Calculated properties

Compound & Symmetry & System & Theory & Remark & Volume [Å³ per atom] & experiment \\
\hline
AlScTa2O8 & P2 & at 8 GPa & PET-OMat-S (machine-learned potential) & - & 10.7 & - \\
CoAl$_{2}$ & P$\bar{3}$m1 & - & MEAM (force field) & doubtful: it relaxed to a cell whose proportions differ from the given one's by over 8% & 13.9 & - \\
Mn5NiSnGe & Amm2 & - & PET-OMat-S (machine-learned potential) & - & 13.2 & - \\
Ag$_{3}$CuIn$_{8}$ & C222 & - & DFT (PBE) & - & 22.6 & - \\
rhombohedral BaTiO$_{3}$ & - & uniaxially strained by -1.5% along [0001] & PET-OMat-S (machine-learned potential) & - & 13.4 & unstrained BaTiO3 (R3m): volume 12.84 Å³/atom (diffraction) \\
Ba$_{2}$InSbSe$_{5}$ & Cmc2$_{1}$ & uniaxially strained by +1.5% along [001] & SevenNet-0+D3(BJ) (machine-learned potential) & - & 30.0 & unstrained Ba2InSbSe5 (Cmc21): volume 29.56 Å³/atom (153 K, diffraction) \\
Fe$_{4}$PtNi$_{5}$ & P2/m & -3% equibiaxial strain in (100) & SevenNet-0 (machine-learned potential) & - & 11.4 & - \\
ordered Ga$_{0.5}$In$_{0.5}$N & R$\bar{3}$m & - & PET-OMAD-S (machine-learned potential) & - & 11.0 & - \\
ordered Mg$_{0.5}$Zn$_{0.5}$O & P$\bar{3}$m1 & - & PBEsol+U+D4 & - & 9.4 & - \\
CdZn$_{2}$In$_{2}$O$_{6}$ & R3m & +1.6% equibiaxial strain in (11$\bar{2}$0) & DFT (PBEsol) & - & 13.7 & - \\
TaMoB$_{2}$ & R$\bar{3}$m & - & MACE-MPA-0 (machine-learned potential) & - & 11.7 & - \\
Al$_{6}$N$_{5}$P & P3m1 & -2% equibiaxial strain in (0001) & r2SCAN meta-GGA & - & 11.4 & - \\
Zr$_{3}$Mo$_{4}$CrN$_{8}$ & P3m1 & uniaxially strained by +1.6% along [0001] & PET-OMat-S (machine-learned potential) & - & 10.8 & - \\
Ru$_{2}$CoNiSi$_{8}$ & C2/m & +1% equibiaxial strain in (001) & MACE-MPA-0 (machine-learned potential) & - & 14.2 & - \\
C & Fd-3m & -1.5% biaxial strain in the (001) plane & DFT (PBE) & - & 5.6 & unstrained C (Fd-3m): volume 5.67 Å³/atom (323 K, diffraction) \\
TmMg & Pm-3m & - & PBE+D3+U & - & 27.7 & volume 26.24 Å³/atom (diffraction) \\